Computed values

crystal; space group; case; theory; result; experiment
CoTi; Pm-3m, #221; +2% biaxial strain in the (110) plane; LDA (VWN); net spin moment 0.00 Bohr magnetons per atom; -
Hf10PdPt; C2/m; -; r²SCAN; average volume per atom 20.7 Å^3/atom; -
GdYSb2; R-3m; on the lattice of GdYAs2; GGA-PBEsol; "mean distance to the closest neighbouring atom 2.887 angstrom; ⟨d⟩ from the Sb site to its 6 NNs 2.889 angstrom"; -
åkermanite (Ca2MgO7Si2); -; -; SCAN; computed band gap 5.09 eV; optical gap = 7.0 eV (roughly, between 10 K and room temperature, from the excitation spectra of Eu²⁺)